Computed values

With GGA-PBEsol, we obtain for tetragonal AlFeCo2 [P4/mmm] a volume per atom of 11.1 A^3/atom.

As measured, ZrSiO4 (I41/amd) has a volume of 10.93 Å³/atom (diffraction). Calculations on tetragonal zirconium orthosilicate [P-4m2] with MACE-MPA-0+D3(BJ) (machine-learned potential) yield a volume per atom of 10.3 A^3/atom.

When unstrained RbAuSe (Cmcm) is measured, the volume is 31.76 Å³/atom (diffraction). With r²SCAN, we obtain for orthorhombic RbAuSe [Cmcm] (+3% biaxial strain in the (001) plane) a volume per atom of 34.2 A^3/atom.

With MACE-MPA-0 (machine-learned potential), we obtain for cubic Nb6PtAu [Pm-3] a volume per atom of 17.7 A^3/atom.

When unstrained LaC2 (I4/mmm) is measured, the volume is 16.95 Å³/atom (diffraction). With GGA-PBEsol, we obtain for tetragonal LaC2 [I4/mmm] (+0.8% uniaxial strain along [001]) a volume per atom of 16.6 A^3/atom.

With GGA-PBE, we obtain for monoclinic TaMoN2 [C2/m] (-1.6% uniaxial strain along [010]) a volume per atom of 10.4 A^3/atom.

With PET-OMAD-S (machine-learned potential), we obtain for tetragonal BST50 [P4/mmm] (+2.4% biaxial strain in the (100) plane) a volume per atom of 12.6 A^3/atom.

With rigid-ion Morse (force field), we obtain for rhombohedral Li2MgSi2O6 [R-3] a volume per atom of 9.5 A^3/atom.

Calculations on hexagonal KSr2AsI2 [P-6m2] with PBE+D2 yield a volume per atom of 38.2 A^3/atom.

In the lab, unstrained Sc2PbS4 (Pnma) shows a volume of 21.40 Å³/atom (diffraction). Calculations on orthorhombic Sc2PbS4 [Pnma] (+1% uniaxial strain along [001]) with GGA-PBE yield a volume per atom of 21.9 A^3/atom.

With MACE-MPA-0 (machine-learned potential), we obtain for monoclinic Ge4N4OS [Cm] (-2% biaxial strain in the (001) plane) a volume per atom of 14.3 A^3/atom.

Calculations on tetragonal In5PAs4 [I-4m2] (+1.5% uniaxial strain along [110]) with GFN1-xTB (tight binding) yield a volume per atom of 27.8 A^3/atom.

Calculations on Y2InGaO6 [P-6m2] (at 4 GPa) with GGA-PBE yield a volume per atom of 13.3 A^3/atom.

Experiment gives Bi2O2Se (I4/mmm) a volume of 18.49 Å³/atom (diffraction). Calculations on Bi2O2Se [I4/mmm] with r2SCAN+rVV10 yield a volume per atom of 18.3 A^3/atom.

Experiment gives Y3Au3Sb4 (I-43d) a volume of 23.66 Å³/atom (diffraction). Calculations on cubic Y3Au3Sb4 [I-43d] with GGA-PBEsol yield a volume per atom of 23.5 A^3/atom.

With MACE-MPA-0 (machine-learned potential), we obtain for orthorhombic Sc3Ta3Al2N2 [Amm2] (+1% uniaxial strain along [100]) a volume per atom of 15.9 A^3/atom.

Calculations on rhombohedral Hf5SiN8 [R-3m] with GGA-PBEsol yield a volume per atom of 12.2 A^3/atom.

With PET-OMat-S (machine-learned potential), we obtain for rhombohedral CoNiSi4 [R-3m] a volume per atom of 13.0 A^3/atom.

In experiments on AlN (P63mc), the volume is 10.43 Å³/atom (diffraction). With AM05, we obtain for B1 aluminum nitride a volume per atom of 8.3 A^3/atom.

Calculations on monoclinic MgZnO2 [C2] with SevenNet-l3i5 (machine-learned potential) yield a volume per atom of 9.9 A^3/atom.

Calculations on cubic MgAl2 [Fd-3m] with GGA-PBEsol yield a volume per atom of 18.5 A^3/atom.

Calculations on hexagonal SbVSe4 [P-6m2] with PBE+D3(BJ) yield a volume per atom of 22.2 A^3/atom.

Calculations on trigonal ScTa [P-3m1] with rSCAN yield a volume per atom of 20.6 A^3/atom.

Calculations on monoclinic GeSiAs2O [Cc] (-2.4% biaxial strain in the (100) plane) with PET-MAD-S 1.6 (machine-learned potential) yield a volume per atom of 19.9 A^3/atom.